| Crystal | Space group | System | Theory | Result | measured |
|---|---|---|---|---|---|
| NaSbS₂ | C2/m | - | r2SCAN+rVV10 | V/N 22.9 Å^3/atom | NaSbS2 (P-1): volume = 23.95 Å³/atom (diffraction) |
| CaV₂O₄ | Pnma | - | DFT (r2SCAN) | E_f -2.87 eV atom⁻¹ | - |
| Ca2CuCoN2 | Pmmm | - | DFT (r2SCAN) | E_f -0.68 eV atom⁻¹ | - |
| Sc₆OsBi₂ | P6̄2m | - | DFT (PBEsol) | logarithmically averaged phonon energy ħω_log including SOC 10.7 meV; London penetration depth λ_L in the clean limit, including SOC 136 nm; ξ_0 (clean limit, with SOC) 69 nm; superconducting gap variation over the Fermi surface with SOC 42 %; λ_ep⟨(ħω)²⟩ including spin–orbit effects 148 meV² | - |
| Zr₃GeO | Cmcm | - | DFT (r2SCAN) | V/N 16.8 Å^3/atom | - |
| AgRhS2 | R-3m | - | r2SCAN+rVV10 | E_f -0.45 eV atom⁻¹ | - |
| Sc₈C₂N₃ | C2/m | - | DFT (PBEsol) | theoretical density 3.75 g/cm³; energy above the lowest-energy combination of other phases 130 meV atom⁻¹; total density of states (TDOS) at E_F 0.96 per eV per atom | - |
| CaEuTbNbO6 | P-1 | (001) surface | DFT (r2SCAN) | surface energy 1.15 J/m² | - |
| Rb₂ZnSnTe₄ | I4̄2m | - | hybrid DFT (HSE06) | calculated smallest direct band-gap energy E_g,dir 1.81 eV | - |
| Mn₃Fe | Pmmm | - | DFT (r2SCAN) | largest site-resolved magnetic moment 3.63 μB; μ_0M 1.22 T; magnitude of the spin polarization at the Fermi level 34 % | - |
| MgCd3Te4 | Amm2 | - | r2SCANh | calculated electronic band gap 2.01 eV | - |
| ZrAu | Cmcm | (110) surface | r2SCAN+rVV10 | work function Φ 3.17 eV | - |